Computed values

[GW (G0W0 from r²SCAN)] Zn2NCl (Pna21), start: r²SCAN: computed E_gap = 4.00 eV [experiment: band gap = 3.21 eV]